DFT results

Formula	Symmetry	Case	measured	Functional	Remark	Result
Ga2Al3N5	C2/m	S_N (site 2 of 3), 1/20 substitution	Al0.6Ga0.4N (alloy, wurtzite, P63mc): band gap 4.72 eV (film, 295 K, optical transmission)	MGGAC	-	calculated widest gap near the Fermi level 2.750 eV; calculated gap between filled and empty levels 0.000 eV
Cd5Hg2ZnS8	Cm	neutral V_Cd (site 3 of 5), supercell of 48 atoms	-	HSE06	-	calculated widest gap near the Fermi level 1.563 eV; calculated gap between filled and empty levels 0.000 eV; largest spin moment on one atom 0.309 μB
orpiment (As2S3)	P21/c	Sb_S (site 1 of 3), 1/24 substitution	undoped As2S3 (monoclinic, P21/c): band gap 2.5 eV	optB86b-vdW	-	calculated widest gap near the Fermi level 0.875 eV; calculated gap between filled and empty levels 0.266 eV
Pb2AlNbO6	Fm-3m	Sn_Pb, 1/8 substitution	-	DD-RSH-CAM	-	calculated widest gap near the Fermi level 3.453 eV; calculated gap between filled and empty levels 3.453 eV
CdZn2Te3	Cc	-	-	HSE06	-	calculated widest gap near the Fermi level 1.923 eV; calculated gap between filled and empty levels 1.923 eV
Rb2NiF5	P4/mmm	Ba_Rb, 1/8 substitution	-	r²SCANh	-	calculated widest gap near the Fermi level 2.016 eV; calculated gap between filled and empty levels 0.000 eV; net spin moment of the cell 5 μB; largest spin moment on one atom 1.199 μB
Ti3SnO8	P2	-	-	HSE06	-	calculated widest gap near the Fermi level 4.061 eV; calculated gap between filled and empty levels 4.061 eV
orthorhombic CaGeO3 perovskite	-	H_O (5-fold site), 1/24 substitution	-	r2SCAN	-	calculated widest gap near the Fermi level 2.886 eV; calculated gap between filled and empty levels 0.000 eV
orthorhombic BaTiO3	-	Cd_Ti, 1/8 substitution	BaTiO3 (perovskite): band gap 3.2 eV (approximate, undoped)	PBEsol	doubtful: the moment doesn't fit the electron count, so bands are partly filled on this k-mesh	calculated widest gap near the Fermi level 2.224 eV; calculated gap between filled and empty levels 0.000 eV
anticotunnite Li2S	-	neutral V_Li (4-fold site), supercell of 48 atoms	-	HSE06	-	calculated widest gap near the Fermi level 4.913 eV; calculated gap between filled and empty levels 0.000 eV
Bi2TiO5	Cmc21	S substituting for O (1-fold site), 1 in 20	-	DD-PBE0	-	calculated widest gap near the Fermi level 3.982 eV; calculated gap between filled and empty levels 3.982 eV
HfGe3O8	P2/m	-	-	mBEEF	-	calculated widest gap near the Fermi level 2.158 eV; calculated gap between filled and empty levels 2.158 eV